TaVMoC2 (R3m, No. 160) | PBEsol | formation energy: -0.44 eV per atom
ordered Ba0.375Sr0.625 (I4/mmm, No. 139) | AM05 (remark: doubtful: it relaxed to a cell whose proportions differ from the given one's by over 8%) | formation energy: 0.05 eV per atom
AgTi3 (I4/mmm, No. 139) | PBE | formation energy: 0.09 eV per atom
MoTaW2 (P4mm, No. 99) | PBE | formation energy: -0.11 eV per atom
Hf2Cd (I4/mmm, No. 139) | PBE (remark: doubtful: it includes the strain energy of another functional's geometry) | formation energy: -0.06 eV per atom
InGaAlAs3 (Imm2) | PBEsol | formation energy: -0.30 eV per atom
InAl2Sb2As (I-4m2, No. 119) | PBEsol | formation energy: -0.16 eV per atom
tiemannite (HgSe) | MACE-MPA-0+D3(BJ) (machine-learned potential) | formation energy: -0.19 eV per atom [experiment: formation enthalpy = -10.4 kcal/mol (298 K)]
Pt2Al3 (P-3m1) | LDA (remark: doubtful: it includes the strain energy of another functional's geometry) | formation energy: -1.01 eV per atom [experiment: formation enthalpy = -475 kJ/mol (quoted from the de Boer and Pretorius compilations)]
InP3 (R-3m, No. 166) | PBE+rVV10L | formation energy: -0.09 eV per atom
TaMoN (R3m, No. 160) | PET-OMat-S (machine-learned potential) | formation energy: -0.50 eV per atom
Ag2HgI4 (P-42m, No. 111) | PBEsol | formation energy: -0.42 eV per atom
CaRh2Ge2 (I4/mmm, No. 139) | PET-OMAD-S (machine-learned potential) | formation energy: -0.84 eV per atom
defect chalcopyrite ZnGa2Te4 (I-4, No. 82) | PBE | formation energy: -0.38 eV per atom
gamma TiAl | PBE | formation energy: -0.41 eV per atom [experiment: formation enthalpy = -72.7 kJ/mol]
W3Ti2 (I4/mmm, No. 139) | SevenNet-0 (machine-learned potential) | formation energy: -0.12 eV per atom
K2CaC2O6 (R-3m) | WC (remark: doubtful: it includes the strain energy of another functional's geometry) | formation energy: -2.09 eV per atom
ordered Ba1.5Sr0.5NBr (Pm, No. 6) | PBEsol | formation energy: -1.37 eV per atom
BaAl4 (I4/mmm, No. 139) | MACE-MPA-0 (machine-learned potential) | formation energy: -0.24 eV per atom [experiment: formation enthalpy = -28 kcal/mol (298 K)]
Hf3TiN4 (Pm-3m) | PBE (remark: doubtful: it includes the strain energy of another functional's geometry) | formation energy: -1.92 eV per atom
Ni2Si (I4/mmm, No. 139) | PBEsol | formation energy: -0.43 eV per atom [experiment: Ni2Si (Pnma): formation enthalpy = -141 kJ/mol, or -0.486 eV/atom (thermochemical value of Oelsen and Samson-Himmelstjerna)]
NbTiN2 (P-6m2) | LDA | formation energy: -1.84 eV per atom
Ta3W3Al2 (R32, No. 155) | rev-vdW-DF2 (remark: doubtful: it includes the strain energy of another functional's geometry) | formation energy: -0.08 eV per atom
WHfN2 (P-6m2, No. 187) | PET-OMAD-S (machine-learned potential) | formation energy: -1.06 eV per atom